Calculated properties

tantalum tin selenide TaSnSe2 in #194
functional: DFT-r2SCAN
DOS within ~0.2 eV of EF: 0.357 states/eV per atom
arithmetic mean of the Voigt and Reuss shear moduli: 29.16 GPa
Young's modulus E in the Hill approximation: 76.52 GPa
elastic stiffness coefficient c11: 141.7 GPa
elastic stiffness coefficient c12: 40.08 GPa
elastic stiffness coefficient c13: 19.83 GPa

InGaAl4Sb4P2 in Cm
functional: DFT-HSE06
calculated lowest direct bandgap: 0.780 eV

titanium tantalum antimonide Ti5TaSb2 in #115, +2% uniaxial strain parallel to [001]
functional: DFT-r2SCAN
average transverse strain: -0.531 %

Ni4BGe in P4/mmm
functional: DFT-HSE06
remark: without LO-TO splitting
highest Γ-point phonon frequency: 490 cm⁻¹

Mo4Te5S3 in #8
functional: r2SCAN+rVV10
formation enthalpy: -0.56 eV atom⁻¹

lead beryllium cadmium selenide Pb2BeCd3Se6 in #156
functional: DFT-PBEsol
hole conductivity effective mass (directional harmonic mean): 0.350 m₀

RbBrCl2 in R-3m, +1% biaxial strain in the (0001) plane
functional: DFT-HSE06
lattice parameter a: 6.237 Å
unit-cell parameter c: 11.66 Å
density ρ: 2.996 g cm⁻³
mean nearest-neighbour (NN) spacing: 2.649 Å
smallest first-neighbour distance of bromine: 2.381 Å
maximum first-shell Br–neighbour separation r_max: 2.381 Å

W-Au compound W3Au in #223, -0.8% uniaxial strain parallel to [111]
functional: SevenNet-l3i5 (machine-learned potential)
energy difference ΔE with respect to the unstrained lattice: 0.312 meV atom⁻¹
applied uniaxial stress (σ > 0 for tension): -0.765 GPa

Hf4Ta4Ti7Mn in P-43m
functional: AM05
DOS within ~0.4 eV of EF: 1.585 states/eV per atom

Zn3STe2 in #1
functional: DFT-HSE06
energy relative to the C222 ordering: -6.382 meV atom⁻¹

Mg2SeS in #115
functional: DFT (LDA)
calculated lowest direct bandgap: 2.599 eV

HgB2GeO6 in #148
functional: MACE-MPA-0 (machine-learned potential)
arithmetic mean of the Voigt and Reuss shear moduli: 40.09 GPa
Young's modulus E in the Hill approximation: 108.9 GPa
elastic stiffness coefficient c11: 282.2 GPa
elastic stiffness coefficient c12: 113.1 GPa
elastic stiffness coefficient c13: 79.19 GPa
elastic stiffness coefficient c33: 138.1 GPa

Fe2O3 in Ia-3
functional: DFT-r2SCAN
remark: doubtful
polycrystalline P-wave velocity: 7.746 km/s
polycrystalline transverse sound velocity: 3.926 km/s
θD from elastic constants: 597.4 K
measured: Fe2O3 (R-3c): transverse speed of sound 4.16 km/s (isotropic average); Fe2O3 (hematite, R-3c): longitudinal speed of sound 7.901 km/s (polycrystal, 298 K, ultrasonic interferometry), Debye temperature 660 K (from elastic constants)

potassium manganese bismuth chloride KMnBiCl6 in #149, collinear AFM, moments changing sign from one (10-11) plane to the next
functional: DFT-HSE06
magnetic moment per atom: 0.00 μB per atom

MgZnPI in #25
functional: MACE-MPA-0 (machine-learned potential)
arithmetic mean of the Voigt and Reuss shear moduli: 12.24 GPa
Young's modulus E in the Hill approximation: 32.54 GPa
νH: 0.329
polycrystalline P-wave velocity: 3.660 km/s
polycrystalline transverse sound velocity: 1.848 km/s
θD from elastic constants: 201.5 K

Y2NiZn in P4/mmm
functional: DFT-r2SCAN
formation enthalpy: -0.37 eV atom⁻¹

In2Ga2STe5 in #8
functional: DFT-HSE06
calculated lowest direct bandgap: 0.721 eV

SrPdCuAsSb in #129
functional: vdW-DF
remark: doubtful: it includes the strain energy of another functional's geometry
formation enthalpy: -0.56 eV atom⁻¹

SbBN2 in #11
functional: r2SCAN+D3(BJ)
density ρ: 3.734 g cm⁻³
mean nearest-neighbour (NN) spacing: 1.614 Å
lattice parameter a: 7.578 Å
cell length b: 2.598 Å
unit-cell parameter c: 7.967 Å
cell angle beta (conventional cell): 114.4 degrees

titanium nickel sulfide TiNi4S4 in #121
functional: DFT (LDA)
formation enthalpy: -0.75 eV atom⁻¹

yttrium tantalum germanide YTaGe in #139
functional: PET-MAD-S 1.6 (machine-learned potential)
elastic stiffness coefficient c44: 63.41 GPa
νH: 0.267

AlGa3Sb2As2 in #160
functional: r2SCAN+D3(BJ)
remark: doubtful: it includes the strain energy of another functional's geometry
formation enthalpy: -0.31 eV atom⁻¹

SmS2 in P21/c
functional: DFT-PBEsol
magnetic moment per atom: 1.71 μB per atom

Rh-Cu-Ni-Al compound Rh4CuNiAl6 in #12
functional: SOGGA11
DOS within ~0.4 eV of EF: 0.411 states/eV per atom

BaSrLa2CoTe2O12 in #146
functional: DFT-r2SCAN
formation enthalpy: -2.42 eV atom⁻¹

Pt3Se in Cmcm
functional: DFT-HSE06
calculated band gap: 0.00 eV

SnSiO4 in #150
functional: DFT-HSE06
formation enthalpy: -2.14 eV atom⁻¹

Cd3Zn3Se5Te in #156, +1.6% (0001) biaxial strain
functional: DFT-r2SCAN
remark: doubtful: two programs disagree under PBEsol
hole conductivity effective mass (directional harmonic mean): 0.317 m₀

Ga6As3P2Sb in #8, +1% uniaxial strain parallel to [001]
functional: LC-ωPBE
E_onset (α = 10 μm⁻¹): 5.788 eV
optical reflectivity at a wavelength of 589 nm: 20.09 %
index of refraction n for 589 nm light: 2.625
optical extinction coefficient at a wavelength of 589 nm: 0.000
index of refraction n for 193 nm light: 4.167
optical extinction coefficient at a wavelength of 193 nm: 0.828

rock-salt ZnSe
functional: DFT-HSE06
remark: doubtful: it includes the strain energy of another functional's geometry
formation enthalpy: -0.54 eV atom⁻¹
measured: ZnSe (F-43m): formation enthalpy -170 kJ/mol (give or take 0.022, at room temperature, by oxide-melt solution calorimetry)

yttrium cobalt germanide YCo2Ge2 in #139
functional: DFT-PBEsol
calculated band gap: 0.00 eV

As3SbSTe5 in #160
functional: PET-OMat-S+D3(BJ) (machine-learned potential)
remark: without LO-TO splitting
highest Γ-point phonon frequency: 226 cm⁻¹